Computed values

formula	symmetry	system	theory	remark	net magnetization [μ_B/atom]	experiment
MnCoSi	No. 62	-	LDA	-	1.00	-
WCo4Pt	No. 216	-	PBEsol	-	0.43	-
CaMnSbH	No. 129	-	LDA	not the ground state	0.49	-
Y2FeAu	No. 123	-	LDA (VWN)	doubtful	0.00	-
MnSnNi6	No. 123	superlattice, 1/1 stacking	r²SCAN+rVV10	-	0.78	-
UAsS	No. 129	-	OFR2	-	0.77	saturation moment per atom = 0.39 μB (4.2 K, spontaneous moment from easy-axis magnetisation)
ScFeSiSe	No. 12	superlattice, 2/2 stacking	HSE06	-	0.65	-
CsKRuI6	No. 216	superlattice, 1/1 stacking	r²SCAN	-	0.22	-
MnFeNi4GaSi	No. 123	superlattice, 1/1 stacking	HSEsol	-	1.21	-
Co2Cu3Pd3	No. 47	superlattice, 1/1 stacking	AM05	-	0.57	-
MnCuCo4Sn2	No. 123	superlattice, 2/2 stacking	BLYP	-	0.68	-
SrCaVO3	No. 13	superlattice, 2/2 stacking	r²SCAN	not the ground state	0.50	-
NaCuMnTeSe	P3m1	2 + 2 superlattice	vdW-DF-C09	-	1.00	-
K2RuI6	No. 225	-	r²SCAN	-	0.22	-
Zr2Sc2Co3Ga	No. 99	superlattice, 2/2 stacking	r²SCAN	-	0.27	-
FeCoRuGe	No. 166	superlattice, 2/2 stacking	TM	-	1.24	FeCoRuGe (F-43m): saturation moment per atom = 1.25 μB (5 K, isothermal magnetisation)
UAuSn	No. 194	-	r²SCAN	-	1.04	-
MnB2	No. 191	-	HSE06	not the ground state	0.98	saturation moment per atom = 0.0833 μB (AlB2 type, bulk magnetic measurements)
MnWO4	P2/c	-	PBEsol	not the ground state	0.83	-
CsGdS2	R-3m	-	PBEsol+U	-	1.75	-
CaCoAuSi2	No. 119	-	PBEsol	-	0.21	-
Ni3Pd3Cd2	No. 164	superlattice, 2/2 stacking	r²SCAN	-	0.28	-
Gd2SbO2	No. 139	-	SOGGA	-	2.79	-
KRbTiCl5	No. 25	superlattice, 2/2 stacking	r²SCAN	-	0.12	-
ordered MnCo2Si0.5Ge0.5	No. 123	superlattice, 1/1 stacking	HSE06	-	1.28	-
HfVS4	No. 164	-	PBEsol	-	0.17	-
Rb2MnCl4	I4/mmm	-	r²SCAN	not the ground state	0.71	-
MgMnMo2O8	No. 2	superlattice, 2/2 stacking	SCAN	not the ground state	0.42	-
Co5Pd	No. 187	-	PBEsol	-	1.41	-
Ti4CrWAl2Ga2	No. 10	superlattice, 2/2 stacking	BLYP	-	0.24	-
LaTaFeSn2	No. 67	superlattice, 1/1 stacking	PBEsol	-	0.48	-
Ti6NbMoCu4	No. 47	superlattice, 2/2 stacking	r²SCAN	doubtful: it relaxed to a cell whose proportions differ from the given one's by over 8%	0.24	-